{"formula": "rock-salt indium nitride", "case": "ε_[001] = +1.5%, uniaxial", "xc": "LDA", "remark": "without LO-TO splitting", "highest-frequency Γ mode without LO–TO splitting [1/cm]": 297, "experiment": "InN (F-43m): highest zone-centre phonon = 457 cm⁻¹ (film, Raman scattering)"}
{"formula": "gallium(II) sulfide", "case": "isolated sheet, +1.6% in-plane uniaxial strain perpendicular to the shortest lattice vector", "xc": "r2SCAN", "remark": "without LO-TO splitting", "highest-frequency Γ mode without LO–TO splitting [1/cm]": 370}
{"formula": "GePbCSn", "sg": "R3m", "xc": "PET-OMAD-S (machine-learned potential)", "remark": "without LO-TO splitting", "highest-frequency Γ mode without LO–TO splitting [1/cm]": 561}
{"formula": "vanadium disulfide", "sg": "No. 164", "xc": "PBE+D3(BJ)", "remark": "without LO-TO splitting", "highest-frequency Γ mode without LO–TO splitting [1/cm]": 450, "experiment": "highest zone-centre phonon = 390 cm⁻¹ (powder, 5 K, far-infrared absorption in a CsI pellet)"}
{"formula": "CaY2Se4", "sg": "No. 227", "xc": "PBE", "remark": "without LO-TO splitting", "highest-frequency Γ mode without LO–TO splitting [1/cm]": 212}
{"formula": "rutile titanium dioxide", "case": "+0.75% equibiaxial strain in (001)", "xc": "PBE", "remark": "without LO-TO splitting", "highest-frequency Γ mode without LO–TO splitting [1/cm]": 763, "experiment": "unstrained TiO2 (rutile, P42/mnm): highest zone-centre phonon = 826 cm⁻¹ (Raman-active B2g mode)"}
{"formula": "titanium orthosilicate", "sg": "No. 65", "xc": "rigid-ion Morse (force field)", "remark": "without LO-TO splitting", "highest-frequency Γ mode without LO–TO splitting [1/cm]": 953}
{"formula": "ordered Hf0.5Zr0.5O2", "sg": "No. 115", "case": "+1% equibiaxial strain in (001)", "xc": "PBEsol", "remark": "without LO-TO splitting", "highest-frequency Γ mode without LO–TO splitting [1/cm]": 646}
{"formula": "CuAu-ordered GaAs0.5Sb0.5", "sg": "No. 115", "xc": "PBEsol", "remark": "without LO-TO splitting", "highest-frequency Γ mode without LO–TO splitting [1/cm]": 235}
{"formula": "thallium gallium telluride", "sg": "No. 166", "xc": "PET-OMat-S (machine-learned potential)", "remark": "without LO-TO splitting", "highest-frequency Γ mode without LO–TO splitting [1/cm]": 136}
{"formula": "hcp magnesium", "sg": "No. 194", "case": "-1.6% equibiaxial strain in (11-20)", "xc": "vdW-DF-cx", "remark": "without LO-TO splitting", "highest-frequency Γ mode without LO–TO splitting [1/cm]": 245, "experiment": "unstrained Mg (hcp, P63/mmc): highest zone-centre phonon = 7.23 THz (290 K, Γ3+ mode, from force-constant fit to measured phonon data)"}
{"formula": "LuTaO4", "sg": "I-4m2", "xc": "PBEsol", "remark": "without LO-TO splitting", "highest-frequency Γ mode without LO–TO splitting [1/cm]": 707}
{"formula": "hcp titanium", "case": "ε_[0001] = +2.25%, uniaxial", "xc": "GFN1-xTB (tight binding)", "remark": "without LO-TO splitting", "highest-frequency Γ mode without LO–TO splitting [1/cm]": 296}
{"formula": "TaW3S8", "sg": "Imm2", "xc": "GFN1-xTB (tight binding)", "remark": "without LO-TO splitting", "highest-frequency Γ mode without LO–TO splitting [1/cm]": 446}
{"formula": "In2AlSbAs2", "sg": "P3m1", "case": "-1.6% biaxial strain in the (0001) plane", "xc": "PET-OMat-S+D3(BJ) (machine-learned potential)", "remark": "without LO-TO splitting", "highest-frequency Γ mode without LO–TO splitting [1/cm]": 346}
{"formula": "PtS", "sg": "P42/mmc", "case": "+3% biaxial strain in the (100) plane", "xc": "PBEsol", "remark": "without LO-TO splitting", "highest-frequency Γ mode without LO–TO splitting [1/cm]": 437}